## cubic Al₄N₃P [#215]
DFT (r2SCAN) results
formation energy: -1.10 eV/atom

## hexagonal KLiO₂ [#194]
MACE-MPA-0+D3(BJ) (machine-learned potential) results
lowest optical phonon at the zone centre (negative if imaginary): -29.07 cm⁻¹

## cubic CoCuAl [#216]
PET-OMat-S (machine-learned potential) results
volume: 14.1 Å³/atom

## rhombohedral InGaO₃ [#161], +2% (101̄0) biaxial strain
DFT (PBEsol) results
lattice constant c: 14.09 Å
density: 6.818 g/cm³
mean distance to the nearest neighbour: 1.985 Å
shortest distance from In to its first shell of neighbours: 2.122 Å
longest distance from In to its first shell of neighbours: 2.271 Å
strain normal to the (10-10) plane: -1.567 %

## zinc blende mercuric oxide
PW91 results
bulk modulus: 82 GPa
experiment: HgO (Pnma): bulk modulus = 44 GPa (powder, high-pressure X-ray diffraction)

## trigonal lanthanum yttrium oxide (LaYO₃) [#156], +1.2% (0001) biaxial strain
GW (G0W0@PBE) results
calculated smallest direct gap: 6.167 eV

## orthorhombic MnNi₃GaSi [#51]
DFT (PBE) results
volume: 11.8 Å³/atom

## La2PtAlPb2 [Imm2]
DFT (PBE) results
density of states within about 0.2 eV of the Fermi level: 0.666 states/eV per atom

## HfTiSiGeTe8, sheet
PET-OMat-S (machine-learned potential) results
formation energy: -0.39 eV/atom

## trigonal Ti₄S₂Se₃Te₃ [#156]
r²SCAN+rVV10 results
formation energy: -1.05 eV/atom

## rhombohedral octalithium plumbate (Li₈PbO₆) [#148], +0.8% axial strain in the [0001] direction
DFT (PBE) results
remark: doubtful
hole mass (harmonic mean over directions): 1.530 m_e

## monoclinic Na₂FeS₂O₆ [#12]
PBE+U results
magnetic moment: 0.00 μB/atom

## monoclinic RuCo₂NiSi₈ [#8], -1% axial strain in the [001] direction
DFT (PBEsol) results
lattice constant a: 12.79 Å
lattice constant b: 3.810 Å
lattice constant c: 6.595 Å
density: 5.268 g/cm³
mean distance to the nearest neighbour: 2.311 Å
shortest distance from Ru to its first shell of neighbours: 2.394 Å

## TaNbRu6 [P4/mmm], -1.5% biaxial strain in the (100) plane
PET-OMat-S (machine-learned potential) results
energy relative to the unstrained cell: 6.989 meV/atom
mean in-plane stress, positive in tension: -5.233 GPa

## BaSr2Ti3O9 [P-3m1], +2% biaxial strain in the (0001) plane
MACE-MPA-0 (machine-learned potential) results
volume: 12.9 Å³/atom

## trigonal VSnS₃Se [#156]
hybrid DFT (HSE06) results
magnetic moment: 0.17 μB/atom